DFT results

crystal  symmetry  system  method  remark  result  expt.
ordered Ba$_{0.5}$Ca$_{0.5}$HgBi$_2$  Imma, No. 74  -  PET-OMAD-S (machine-learned potential)  -  G$_{VRH}$ 13.60 GPa; VRH Young's modulus 36.58 GPa; polycrystalline Poisson's ratio ν (Hill average) 0.345; v$_L$ (polycrystal) 2.405 km s⁻¹; v$_t$ (polycrystal) 1.170 km s⁻¹; Debye temperature (elastic) 126.6 K  -
intermetallic CoPd$_3$Ni$_4$  P4/mmm, No. 123  -  EAM (force field)  -  minimum optical phonon frequency ω$_{min}$ at the Γ point (imaginary modes negative) 63.16 1/cm  -
C2H6Zn  P21/c  at 2 GPa  PBEsol+D3(BJ)  doubtful  hole conductivity effective mass (directional harmonic mean) 1.573 m0  -
ordered Ba$_{0.5}$Sr$_{0.5}$TiO$_3$  R3m, No. 160  -  DFT-PBEsol  -  formation energy per atom -3.24 eV per atom  -
2H-molybdenum ditelluride  P6$_3$/mmc, No. 194  +0.75% biaxial strain in the (11-20) plane  hybrid DFT (HSE06)  -  computed E$_g$^dir 1.378 eV  MoTe2 (P63/mmc): smallest direct gap 1.06 eV (roughly, as the A exciton's energy, at an unstated temperature, by spectroscopic ellipsometry, on exfoliated multilayer flakes)
MgYRh$_2$Ge$_2$ (magnesium yttrium rhodium germanide)  P-3m1, No. 164  -  r²SCAN+SOC  -  V/N 17.4 Å^3/atom  -
intermetallic IrCo$_2$  P-3m1, No. 164  +2.4% biaxial strain in the (0001) plane, other dimensions held  DFT-PBEsol  -  ⟨d$_{NN}$⟩ 2.506 Å; distance from iridium to the closest atom in its first coordination shell 2.607 Å; maximum distance from Ir to its first-shell neighbors 2.660 Å  -
WTiO4  I41md  +2.4% biaxial strain in the (001) plane  WC  doubtful: the average over energy may be far from the value at the Fermi level itself, and can even change the other way  density of electronic states g(E) within roughly 0.4 eV on either side of the Fermi level 0.490 states/eV per atom  -
Au$_3$BiS$_4$ (gold bismuth sulfide)  C2/m, No. 12  -  hybrid DFT (HSE06)  doubtful: it includes the strain energy of another functional's geometry  formation energy per atom 0.00 eV per atom  -
Cs2PdHg2Cl8  C2/m  on the lattice of Tl2PdHg2Cl8  DFT (LDA)  -  computed E$_g$^dir 1.583 eV  -
intermetallic Pt$_4$Cu$_3$Al  I4/mmm, No. 139  +1% biaxial strain in the (001) plane  MACE-MPA-0 (machine-learned potential)  -  E$_{strain}$ 1.102 meV per atom; mean in-plane stress σ$_∥$ (positive = tensile) 1.224 GPa  -
Pb3FeNb2O9  P-3m1  -  r²SCAN+rVV10  -  magnetization M 0.27 μB per atom  -
Nb$_2$C (diniobium carbide)  P-3m1, No. 164  +1.5% biaxial strain in the (10-10) plane  DFT (r2SCAN)  -  V/N 14.4 Å^3/atom  -
C$_{10}$H$_7$N$_3$  P-1, No. 2  +2.4% biaxial strain in the (010) plane  DFT (LDA)  -  computed energy band gap 2.19 eV  -
intermetallic TiTa$_3$  Fm-3m, No. 225  -  AM05  -  V/N 17.3 Å^3/atom  -
Ba6SnO8  Fm-3m  -  DFT-PBEsol  -  incompressibility 79 GPa  -
Zr$_6$GeSb$_2$  P-6, No. 174  -  DFT-PBEsol  -  density of electronic states g(E) within roughly 0.4 eV on either side of the Fermi level 0.628 states/eV per atom; E − E(P-62m order, 50% unlike pairs) 72.34 meV per atom  -
AgNbN$_2$ (silver niobium nitride)  R-3m, No. 166  -  DFT (r2SCAN)  -  V/N 13.4 Å^3/atom  -
Sc2Rh4ZnSn  R-3m  -  DFT-PBEsol  -  computed energy band gap 0.00 eV  -
Ca$_2$SnO$_4$ (calcium orthostannate)  I4/mmm, No. 139  -  DFT (r2SCAN)  -  formation energy per atom -2.62 eV per atom  -
Li2BaCrO4  I-42m  spins parallel  hybrid DFT (HSE06)  -  maximum spin magnetic moment on a single atom 1.866 μ_B  -
PtTlAsO$_6$  P312, No. 149  -  DFT (r2SCAN)  -  unit-cell parameter a 5.083 Å; unit cell dimension c 4.721 Å; mass density 8.966 g/cm3; ⟨d$_{NN}$⟩ 1.915 Å  -
C$_{16}$H$_{22}$Br$_6$F$_2$N$_2$Sn  P-1, No. 2  -  rVV10  -  m$_e$* 2.24 m0  -
BiNbO4  C2/c  -  SevenNet-0+D3(BJ) (machine-learned potential)  -  formation energy per atom -2.13 eV per atom  -